Relaxed structures from a DFT study of interstitial Fe in GeO2 (P42/mnm)

They can include metastable forms and reference structures, such as a clean host or a free molecule. Learned potentials proposed many of the starting structures, and made any amorphous part.

A periodic cell (FeGe32O64, charge +3, atomic moments summing to 2.9 μB), relaxed in r2SCAN with forces of up to 0.14 eV/Å left:
97
Lattice="0 8.8233 -5.7402 8.8233 0 -5.7402 -8.8233 0 -5.7402" pbc="T T T"
O 0.944 8.048 -15.883
O -1.284 7.465 -14.375
O 1.3 5.792 -14.331
Ge 4.406 8.822 -14.333
O -3.491 7.999 -12.952
O 0.863 3.63 -12.92
O -0.878 5.269 -12.916
Ge -2.157 6.619 -12.919
Ge 2.21 6.638 -12.905
O 0.891 8.011 -12.923
O 5.287 7.984 -12.921
O 1.225 1.523 -11.482
O -1.324 3.046 -11.481
O 3.086 3.088 -11.48
Ge -4.378 4.407 -11.481
Ge -0.024 4.45 -11.481
Ge 4.43 4.456 -11.481
O -3.076 5.812 -11.481
O 1.327 5.8 -11.481
O 5.736 5.791 -11.481
O -5.625 7.334 -11.48
O -1.332 7.503 -11.481
O 3.088 7.474 -11.481
O 5.301 3.59 -10.055
Ge 2.21 6.638 -10.057
O -0.909 0.858 -10.009
Ge -2.242 2.238 -10.043
Ge 2.203 2.389 -9.999
O -3.522 3.588 -10.046
O 0.863 3.63 -10.042
O -5.263 5.227 -10.041
O -0.878 5.269 -10.045
O 3.538 5.268 -10.035
Ge -6.603 6.468 -10
Ge -2.158 6.619 -10.043
Ge 6.595 6.604 -10.027
O -3.49 8 -10.009
O 0.891 8.011 -10.038
O 5.286 7.984 -10.04
Ge 0.019 0.035 -8.593
O -3.115 1.392 -8.587
O 1.357 1.393 -8.642
O 5.709 1.392 -8.634
O -5.699 3.065 -8.631
O -1.33 3.065 -8.628
O 3.124 3.065 -8.591
O 7.493 3.065 -8.594
Ge -4.37 4.427 -8.599
Ge -0.028 4.429 -8.599
Ge 4.453 4.427 -8.622
Ge 8.795 4.429 -8.622
O -3.07 5.792 -8.628
O 1.301 5.791 -8.63
O 5.754 5.792 -8.593
O -5.756 7.463 -8.642
O -1.284 7.465 -8.587
O 3.066 7.463 -8.579
Ge 4.405 8.822 -8.628
O 3.533 0.846 -7.183
O -0.862 0.873 -7.181
Ge 2.214 2.218 -7.165
Ge 6.582 2.238 -7.178
Ge -2.171 2.252 -7.193
Ge -6.621 2.389 -7.223
O -3.523 3.59 -7.166
O 0.886 3.588 -7.187
O 5.301 3.588 -7.175
O 3.561 5.227 -7.181
O -5.286 5.268 -7.187
O -0.877 5.266 -7.167
Ge 2.22 6.467 -7.221
Ge -2.229 6.604 -7.194
O -5.344 0.809 -7.079
O 0.942 8.048 -7.079
Fe -6.612 0.017 -5.741
Ge -4.103 0.02 -5.741
Ge 0.013 0.031 -5.741
Ge 4.411 0.001 -5.741
Ge 8.526 0.014 -5.741
O -3.027 1.431 -5.741
O 1.336 1.383 -5.741
O 5.755 1.353 -5.74
O -1.312 3.065 -5.741
O 3.097 3.056 -5.741
Ge -0.006 4.4 -5.741
O 1.336 5.768 -5.741
O -1.373 7.425 -5.741
O -5.342 0.808 -4.402
O 3.533 0.845 -4.298
O -0.862 0.873 -4.301
Ge 2.214 2.218 -4.317
Ge -2.171 2.252 -4.288
O 0.887 3.588 -4.295
O -0.877 5.266 -4.315
Ge 0.019 0.035 -2.888
O 1.357 1.394 -2.84
O -0.91 0.858 -1.472

A periodic cell (FeGe32O64, charge +3, atomic moments summing to 4.8 μB), relaxed in r2SCAN with forces of up to 0.21 eV/Å left:
97
Lattice="0 8.8233 -5.7402 8.8233 0 -5.7402 -8.8233 0 -5.7402" pbc="T T T"
O 0.921 8.053 -15.883
O -1.288 7.463 -14.376
O 1.301 5.799 -14.336
O -3.48 7.993 -12.958
O 0.864 3.646 -12.927
O -0.876 5.272 -12.916
Ge -2.156 6.614 -12.92
Ge 2.209 6.639 -12.906
O 0.89 8.01 -12.924
O 5.283 7.983 -12.923
O 1.195 1.559 -11.481
O -1.325 3.05 -11.481
O 3.08 3.084 -11.481
Ge -4.379 4.407 -11.481
Ge -0.022 4.451 -11.481
Ge 4.427 4.453 -11.481
O -3.075 5.808 -11.481
O 1.327 5.802 -11.481
O 5.733 5.787 -11.481
O -5.594 7.298 -11.481
O -1.335 7.504 -11.481
O 3.087 7.474 -11.481
O 5.298 3.585 -10.058
Ge 2.21 6.639 -10.057
O -0.92 0.863 -10.003
Ge -2.243 2.243 -10.042
Ge 2.188 2.393 -10
O -3.524 3.584 -10.046
O 0.864 3.646 -10.034
O -5.264 5.211 -10.034
O -0.876 5.273 -10.045
O 3.537 5.266 -10.035
Ge -6.588 6.463 -10.002
Ge -2.156 6.614 -10.041
Ge 6.588 6.601 -10.026
O -3.479 7.994 -10.003
O 0.89 8.01 -10.038
O 5.282 7.983 -10.039
Ge 0.016 0.029 -8.595
Ge 4.408 0.004 -8.596
O -3.111 1.394 -8.586
O 1.357 1.391 -8.644
O 5.712 1.394 -8.635
O -5.7 3.058 -8.626
O -1.33 3.073 -8.627
O 3.123 3.058 -8.595
O 7.493 3.072 -8.595
Ge -4.371 4.418 -8.596
Ge -0.027 4.437 -8.596
Ge 4.452 4.418 -8.626
Ge 8.796 4.437 -8.626
O -3.07 5.783 -8.627
O 1.302 5.799 -8.626
O 5.753 5.784 -8.594
O -5.757 7.465 -8.644
O -1.288 7.463 -8.586
O 3.066 7.465 -8.577
O 3.534 0.847 -7.184
O -0.859 0.874 -7.182
Ge 2.214 2.217 -7.166
Ge 6.58 2.243 -7.179
Ge -2.165 2.255 -7.194
Ge -6.635 2.393 -7.221
O -3.525 3.585 -7.163
O 0.888 3.59 -7.186
O 5.3 3.584 -7.175
O 3.56 5.211 -7.188
O -5.287 5.266 -7.186
O -0.874 5.272 -7.164
Ge 2.236 6.463 -7.22
Ge -2.235 6.601 -7.195
O -5.321 0.804 -7.079
O 0.921 8.054 -7.078
Fe -6.612 0.017 -5.74
Ge -4.066 0.011 -5.741
Ge 0.014 0.03 -5.741
Ge 4.41 0.003 -5.741
Ge 8.489 0.022 -5.741
O -3.013 1.431 -5.741
O 1.337 1.382 -5.741
O 5.758 1.352 -5.74
O -1.309 3.07 -5.741
O 3.097 3.054 -5.741
Ge -0.002 4.404 -5.741
O 1.343 5.773 -5.741
O -1.387 7.425 -5.741
O -5.321 0.804 -4.403
O 3.534 0.846 -4.297
O -0.859 0.874 -4.299
Ge 2.214 2.217 -4.316
Ge -2.165 2.255 -4.288
O 0.888 3.59 -4.295
O -0.874 5.272 -4.318
Ge 0.016 0.029 -2.886
Ge 4.408 0.004 -2.885
O 1.357 1.391 -2.837
O -0.92 0.863 -1.478

A periodic cell (FeGe32O64, charge +1, atomic moments summing to 2.9 μB), relaxed in r2SCAN with forces of up to 0.19 eV/Å left:
97
Lattice="0 8.8233 -5.7402 8.8233 0 -5.7402 -8.8233 0 -5.7402" pbc="T T T"
O 0.859 7.979 -15.787
O -1.326 7.468 -14.352
Ge -0.043 4.447 -14.323
O 3.048 7.484 -14.347
O 0.846 3.571 -12.912
O -0.879 5.282 -12.899
Ge -2.198 6.628 -12.933
Ge 2.175 6.616 -12.918
O -3.533 7.972 -12.898
O 0.833 7.955 -12.923
O 5.29 7.97 -12.937
O 1.339 1.361 -11.484
O -1.346 3.058 -11.49
O 3.073 3.079 -11.455
Ge -0.008 4.418 -11.475
Ge 4.415 4.431 -11.469
Ge -4.401 4.535 -11.543
O -3.063 5.803 -11.492
O 1.312 5.768 -11.475
O 3.048 7.436 -11.499
O -5.775 7.487 -11.489
O -1.364 7.472 -11.472
Ge 4.429 8.709 -11.5
Ge -0.067 8.78 -11.51
O -0.867 0.849 -10.048
Ge -2.139 2.209 -10.049
Ge 2.194 2.213 -10.047
O -3.517 3.647 -10.048
O 0.843 3.553 -10.048
O 5.283 3.576 -10.048
O -5.26 5.311 -10.049
O -0.892 5.262 -10.047
O 3.548 5.283 -10.048
Ge -6.628 6.633 -10.048
Ge -2.223 6.627 -10.047
Ge 2.187 6.617 -10.049
Ge 6.643 6.607 -10.048
O 5.335 7.922 -10.047
O -3.566 7.979 -10.048
O 0.855 8.005 -10.047
O -3.149 1.397 -8.656
Ge 0.001 0.006 -8.612
Ge 4.388 0.013 -8.616
O 1.337 1.362 -8.611
O 5.74 1.36 -8.616
O -1.345 3.055 -8.605
O 3.074 3.079 -8.64
O 7.475 3.06 -8.604
Ge -0.006 4.417 -8.62
Ge 4.415 4.432 -8.628
Ge -4.402 4.537 -8.553
O -7.487 5.756 -8.616
O -3.063 5.803 -8.603
O 1.314 5.769 -8.62
O 5.766 5.77 -8.613
O 3.047 7.435 -8.595
O -1.364 7.472 -8.622
Ge 4.427 8.709 -8.596
Ge -0.068 8.779 -8.584
O -5.727 3.21 -8.457
O -0.934 0.827 -7.203
O 3.544 0.848 -7.156
O -5.278 0.852 -7.201
Ge -2.239 2.216 -7.18
Ge 2.233 2.243 -7.211
Ge 6.584 2.216 -7.174
O -3.522 3.606 -7.161
O 0.849 3.575 -7.182
O 5.303 3.608 -7.196
O -0.878 5.281 -7.196
O 3.566 5.341 -7.224
Ge -2.198 6.626 -7.162
Ge 2.174 6.615 -7.175
O 0.831 7.952 -7.172
Ge -6.593 2.244 -7.144
O -5.254 5.343 -7.131
O 1.235 1.335 -5.867
O 3.104 3.201 -5.896
O -1.347 3.06 -5.751
Ge -0.044 4.447 -5.77
Ge -8.822 0.005 -5.742
Ge -4.436 0.015 -5.739
O -3.084 1.36 -5.739
O 5.676 1.395 -5.702
O -3.056 5.769 -5.742
O 1.335 5.756 -5.737
O -1.327 7.469 -5.744
O 3.499 0.534 -4.309
O -5.292 0.864 -4.307
O -0.829 0.898 -4.307
Ge 1.665 2.068 -4.307
Ge -2.223 2.226 -4.308
Fe 3.774 2.363 -4.301
O 0.77 3.602 -4.306
O -0.875 5.278 -4.307
O 1.237 1.33 -2.747
O -0.931 0.829 -1.411

A periodic cell (FeGe32O64, charge +1, atomic moments summing to 1 μB), relaxed in r2SCAN with forces of up to 0.49 eV/Å left:
97
Lattice="0 8.8233 -5.7402 8.8233 0 -5.7402 -8.8233 0 -5.7402" pbc="T T T"
O 0.861 7.99 -15.787
O 1.309 5.778 -14.354
O -1.319 7.46 -14.35
Ge -0.039 4.433 -14.329
O 3.051 7.476 -14.344
O 0.857 3.579 -12.913
O -0.892 5.264 -12.902
Ge -2.196 6.628 -12.925
Ge 2.161 6.616 -12.92
O -3.526 7.982 -12.9
O 0.852 7.987 -12.908
O 5.298 7.981 -12.933
O 1.325 1.365 -11.484
O -1.35 3.054 -11.49
O 3.074 3.062 -11.462
Ge -0.009 4.42 -11.476
Ge 4.407 4.426 -11.471
Ge -4.429 4.542 -11.531
O -3.08 5.818 -11.488
O 1.296 5.773 -11.477
O 5.749 5.78 -11.486
O 3.053 7.402 -11.499
O -5.772 7.477 -11.491
O -1.344 7.476 -11.479
Ge 4.401 8.687 -11.5
O -0.873 0.834 -10.047
Ge -2.101 2.198 -10.048
Ge 2.192 2.211 -10.048
O 0.839 3.553 -10.048
O 5.284 3.583 -10.048
O -3.543 3.685 -10.048
O -5.302 5.312 -10.048
O -0.904 5.254 -10.047
O 3.528 5.265 -10.049
Ge -6.642 6.643 -10.047
Ge -2.212 6.644 -10.047
Ge 2.169 6.609 -10.048
Ge 6.638 6.602 -10.047
O 5.336 7.936 -10.047
O -3.559 7.992 -10.047
O 0.855 8.001 -10.046
O -3.18 1.414 -8.67
Ge 0 0.001 -8.602
Ge 4.386 0.011 -8.615
O 1.325 1.365 -8.611
O 5.719 1.374 -8.611
O -1.351 3.054 -8.605
O 3.075 3.063 -8.634
Ge -0.009 4.42 -8.619
Ge 4.406 4.428 -8.626
Ge -4.428 4.542 -8.567
O -3.081 5.819 -8.607
O 1.296 5.774 -8.618
O 5.749 5.78 -8.609
O 3.054 7.402 -8.596
O -1.344 7.476 -8.616
Ge 4.401 8.687 -8.593
O -5.712 3.149 -8.496
O -5.294 0.828 -7.198
O -0.927 0.843 -7.198
O 3.53 0.828 -7.156
Ge -6.602 2.225 -7.153
Ge -2.252 2.223 -7.175
Ge 2.222 2.225 -7.203
Ge 6.571 2.224 -7.179
O -3.531 3.615 -7.171
O 0.856 3.579 -7.182
O 5.292 3.615 -7.186
O -0.892 5.265 -7.194
O 3.531 5.314 -7.217
Ge -2.196 6.628 -7.17
Ge 2.161 6.617 -7.173
O 0.851 7.988 -7.186
O -5.291 5.313 -7.14
O 3.11 3.15 -5.86
O 1.274 1.381 -5.795
Ge -0.04 4.434 -5.766
Ge -4.439 0.012 -5.738
Ge -0.041 0.001 -5.75
O -3.105 1.374 -5.743
O 5.641 1.415 -5.684
O -1.348 3.056 -5.748
O 1.308 5.779 -5.741
O -1.319 7.459 -5.744
O 3.432 0.502 -4.306
O -5.306 0.852 -4.306
O -0.878 0.874 -4.308
Ge -2.225 2.223 -4.307
Ge 1.921 2.208 -4.308
Fe 4.055 2.234 -4.305
O 0.814 3.617 -4.308
O -0.887 5.258 -4.307
Ge -0.044 0.002 -2.864
O -1.348 3.055 -2.866
O 1.273 1.382 -2.82
O -0.928 0.843 -1.415
Ge 0 0.001 -0.011

A periodic cell (FeGe32O64, charge +1, atomic moments summing to 2.9 μB), relaxed in r2SCAN with forces of up to 0.18 eV/Å left:
97
Lattice="0 8.8233 -5.7402 8.8233 0 -5.7402 -8.8233 0 -5.7402" pbc="T T T"
O 0.864 7.847 -15.682
O 1.357 5.721 -14.308
O -1.341 7.463 -14.339
Ge 0.03 8.805 -14.325
O 0.872 3.637 -12.931
O -0.881 5.269 -12.904
Ge -2.192 6.617 -12.903
Ge 2.22 6.613 -12.9
O -3.526 7.983 -12.923
O 0.882 7.971 -12.892
O 5.279 7.976 -12.919
O 1.229 1.746 -11.467
O -1.332 3.044 -11.475
Ge -4.403 4.4 -11.475
Ge -0.009 4.428 -11.474
O -3.084 5.781 -11.475
O 1.348 5.771 -11.475
O 5.752 5.769 -11.474
O -5.681 7.357 -11.478
O 7.419 7.424 -11.475
O -1.347 7.487 -11.475
O 3.091 7.463 -11.475
Ge 4.412 8.817 -11.475
O 0.883 7.971 -10.057
O -0.917 0.839 -9.985
Ge -2.228 2.221 -10.031
Ge 2.222 2.365 -10.016
O -3.536 3.56 -10.046
O 0.871 3.642 -10.015
O 5.311 3.572 -10.037
O -5.262 5.229 -10.033
O -0.883 5.271 -10.045
O 3.567 5.266 -10.035
Ge -6.612 6.501 -9.996
Ge -2.193 6.617 -10.046
Ge 2.221 6.613 -10.05
Ge 6.591 6.599 -10.013
O -3.528 7.982 -10.028
O 5.278 7.975 -10.031
Ge 4.393 0 -8.605
O -3.105 1.373 -8.587
O 1.354 1.373 -8.633
O 5.718 1.374 -8.623
O -5.716 3.062 -8.624
O -1.337 3.062 -8.613
O 3.108 3.066 -8.582
O 7.486 3.062 -8.596
Ge -4.383 4.409 -8.598
Ge -0.022 4.429 -8.599
Ge 4.441 4.412 -8.611
Ge 8.804 4.425 -8.61
O 1.355 5.726 -8.637
O -3.074 5.764 -8.622
O 5.75 5.764 -8.587
O -5.734 7.443 -8.607
O 3.089 7.444 -8.604
O -1.34 7.462 -8.609
Ge 0.034 8.804 -8.624
Ge 4.392 8.822 -8.604
O 0.867 7.857 -7.255
O 3.54 0.849 -7.17
O -0.852 0.854 -7.175
Ge -2.181 2.215 -7.18
Ge 2.198 2.201 -7.166
Ge 6.593 2.223 -7.178
Ge -6.603 2.35 -7.19
O -3.512 3.572 -7.172
O 0.862 3.559 -7.176
O 5.287 3.562 -7.163
O 3.561 5.23 -7.177
O -5.254 5.267 -7.175
O -0.869 5.269 -7.165
Ge 2.21 6.508 -7.21
Ge -2.233 6.598 -7.196
O -5.329 0.825 -7.114
Fe -6.951 0.003 -5.703
Ge -4.269 0.013 -5.737
Ge 0.005 0.003 -5.734
Ge 8.514 0.002 -5.742
O 5.768 1.337 -5.735
O -3.04 1.376 -5.735
O 1.337 1.357 -5.734
O -5.678 3.108 -5.736
O -1.326 3.056 -5.735
O 3.072 3.051 -5.735
Ge -4.372 4.436 -5.734
Ge -0.001 4.397 -5.733
O 1.354 5.723 -5.733
O -5.326 0.826 -4.355
O 3.54 0.848 -4.299
O -0.852 0.853 -4.294
Ge -2.18 2.215 -4.29
Ge 2.199 2.201 -4.302
O 0.863 3.556 -4.291
O -0.87 5.268 -4.302
O 1.353 1.373 -2.837
O -0.918 0.842 -1.489

A periodic cell (FeGe78O156, charge +2), relaxed in r2SCAN with forces of up to 0.12 eV/Å left:
235
Lattice="0 13.235 2.8701 -13.235 0 2.8701 8.8233 4.4117 11.4803" pbc="T T T"
O -5.274 0.861 1.433
Ge -2.233 2.24 1.441
O -0.89 5.29 1.441
O -0.88 0.855 1.454
O 1.351 1.386 2.843
O -7.444 1.402 2.869
O -3.069 1.356 2.868
O -5.746 3.076 2.869
O -1.347 3.071 2.867
Ge -4.408 4.42 2.874
Ge -0.025 4.446 2.887
O -7.457 5.769 2.867
O -3.078 5.762 2.872
O 1.341 5.768 2.876
O -5.746 7.472 2.868
O -1.366 7.462 2.872
Ge -0.033 8.782 2.871
O -3.077 10.16 2.871
O -1.374 11.834 2.872
O -9.776 0.819 4.22
O 0.966 12.439 4.205
Ge -6.59 2.242 4.323
Ge -2.205 2.209 4.306
Ge 2.199 2.218 4.316
Ge -11.053 2.37 4.328
O -12.396 3.635 4.314
O -7.953 3.567 4.306
O -3.552 3.553 4.307
O 0.854 3.561 4.301
O -9.675 5.275 4.31
O -5.265 5.262 4.314
O -0.871 5.274 4.322
Ge -11.03 6.615 4.305
Ge -6.589 6.61 4.31
Ge -2.22 6.61 4.312
Ge 2.208 6.608 4.313
O -7.933 7.941 4.298
O -3.548 7.963 4.305
O 0.854 7.955 4.313
O -9.667 9.589 4.294
O -5.259 9.668 4.314
O -0.872 9.663 4.308
Ge -6.592 10.992 4.3
Ge -2.23 10.994 4.321
O -3.55 12.374 4.308
O -7.517 1.36 5.714
O -1.345 3.062 5.741
O 3.07 3.064 5.743
Ge -8.796 4.436 5.748
Ge -4.398 4.407 5.749
Ge 0 4.407 5.749
O -7.454 5.758 5.746
O -3.068 5.755 5.749
O 1.346 5.75 5.746
O -10.162 7.457 5.743
O -5.74 7.465 5.748
O -1.357 7.464 5.746
Ge -8.783 8.762 5.742
Ge -4.4 8.801 5.746
Ge -0.022 8.795 5.746
O -11.92 10.117 5.74
O -7.481 10.165 5.741
O -10.053 11.636 5.739
O -5.776 11.89 5.739
O -1.304 11.877 5.712
Fe -10.999 13.235 5.74
Ge -4.409 13.24 5.74
Ge -8.592 13.253 5.739
Ge 0.028 13.256 5.744
O -10.148 3.081 5.756
O -5.753 3.063 5.758
O 3.069 7.457 5.751
O -3.066 10.169 5.756
O 1.32 10.162 5.75
Ge -6.63 2.198 7.178
O -3.544 3.548 7.183
O 0.858 3.548 7.181
O -7.958 3.554 7.18
O 5.285 3.555 7.187
O -9.672 5.272 7.182
O -5.258 5.26 7.184
O -0.862 5.263 7.184
O 3.555 5.263 7.182
Ge -6.591 6.601 7.188
Ge -2.204 6.607 7.185
Ge 2.202 6.607 7.181
O -7.933 7.939 7.186
O -3.542 7.958 7.183
O 0.854 7.956 7.179
O -9.669 9.588 7.186
O -5.26 9.666 7.173
O -0.861 9.677 7.175
O 3.548 9.67 7.162
Ge -11.004 10.861 7.192
Ge -6.591 10.994 7.18
Ge -2.19 11.037 7.175
Ge 2.211 11.024 7.177
O -7.947 12.382 7.192
O -3.546 12.38 7.165
O 0.881 12.391 7.157
O -5.278 14.094 7.174
O -0.851 14.097 7.164
O -5.75 3.059 8.614
O -1.344 3.057 8.614
O 3.063 3.064 8.616
Ge -8.815 4.411 8.618
Ge -4.405 4.401 8.617
Ge -0.003 4.403 8.614
Ge 4.41 4.41 8.615
O -7.46 5.75 8.622
O 1.337 5.75 8.619
O -3.066 5.754 8.62
O 5.759 5.761 8.618
O -5.743 7.468 8.622
O -1.344 7.47 8.616
O 3.059 7.468 8.614
Ge -8.8 8.78 8.626
Ge -4.397 8.82 8.612
Ge 0 8.823 8.61
Ge 4.395 8.826 8.607
O -7.485 10.167 8.604
O -3.06 10.178 8.606
O 1.344 10.176 8.603
O -10.176 11.853 8.576
O -5.759 11.883 8.602
O -1.338 11.895 8.601
O 3.066 11.892 8.6
Ge -8.851 13.223 8.613
Ge -4.41 13.234 8.606
Ge 0.002 13.242 8.605
Ge 4.405 13.244 8.606
O -3.064 14.58 8.606
O 1.344 14.587 8.607
Ge -2.211 6.622 10.04
Ge 2.19 6.609 10.045
Ge 6.59 6.65 10.041
O 0.861 7.968 10.045
O 5.26 7.979 10.046
O -5.28 9.689 10.029
O -0.854 9.69 10.04
O 3.542 9.688 10.037
Ge -6.628 11.035 10.038
Ge -2.204 11.037 10.039
Ge 2.204 11.039 10.035
O -7.978 12.383 10.034
O -3.555 12.382 10.04
O 0.861 12.382 10.036
O 5.259 12.385 10.038
O -9.705 14.089 10.028
O -5.283 14.091 10.035
O -0.86 14.096 10.04
O 3.545 14.097 10.039
Ge -2.205 15.435 10.044
Ge 2.204 15.444 10.048
O 0.849 3.547 10.057
O -3.529 3.558 10.065
O -5.257 5.263 10.058
O -0.88 5.255 10.062
O 3.546 5.265 10.056
Ge -6.606 6.61 10.053
O -7.956 7.956 10.061
O -3.549 7.975 10.056
Ge -4.382 4.426 11.48
Ge -0.027 4.392 11.476
Ge 4.408 4.406 11.482
Ge 8.603 4.397 11.482
O -3.06 5.794 11.511
O 1.307 5.768 11.506
O 5.773 5.756 11.483
O -5.751 7.477 11.487
O -1.324 7.488 11.467
O 3.066 7.478 11.464
O 7.48 7.478 11.48
Ge 4.4 8.844 11.473
Ge -4.435 8.862 11.465
Ge 0.02 8.85 11.473
O -7.493 10.177 11.468
O -3.07 10.185 11.47
O 1.357 10.18 11.474
O 5.741 10.179 11.472
O -5.774 11.895 11.469
O -1.347 11.893 11.474
O 3.068 11.891 11.471
O 7.455 11.885 11.475
Ge -4.42 13.234 11.474
Ge -0.002 13.237 11.471
Ge 4.399 13.239 11.473
O -7.484 14.587 11.479
O -3.07 14.581 11.48
O 1.344 14.583 11.481
O 5.754 14.585 11.464
O -5.29 5.264 12.899
Ge 2.231 6.654 12.898
Ge -2.23 6.78 12.895
O -3.57 8.048 12.906
O 0.868 7.979 12.913
O 5.259 7.977 12.907
O -5.301 9.704 12.904
O -0.855 9.688 12.908
O 3.549 9.683 12.915
Ge -6.644 11.043 12.902
Ge -2.21 11.035 12.908
Ge 2.221 11.034 12.908
Ge 6.59 11.035 12.91
O -3.563 12.374 12.909
O 0.871 12.37 12.898
O 5.265 12.383 12.907
O -5.278 14.091 12.912
O -0.856 14.082 12.92
O 3.551 14.093 12.914
O 7.95 14.075 12.914
Ge -6.604 15.448 12.915
Ge -2.198 15.428 12.907
Ge 2.204 15.436 12.916
Ge 6.592 15.406 12.9
O 5.278 16.787 12.918
O -0.952 5.227 13
Ge -4.453 8.88 14.348
Ge 0.031 8.862 14.349
O -3.074 10.184 14.347
O -1.341 11.873 14.343
Ge -4.439 13.209 14.343
Ge 0.024 13.195 14.333
Ge 4.409 13.226 14.347
O -3.091 14.569 14.338
O -3.173 5.977 14.351
O -1.325 7.527 14.351
O 1.345 14.573 14.354
O -5.713 16.285 14.38
O -1.352 16.259 14.381
O 3.067 16.289 14.354
O -3.561 12.369 15.779
Ge -2.181 15.271 15.766
O 0.878 16.791 15.768
O -3.445 16.848 15.887
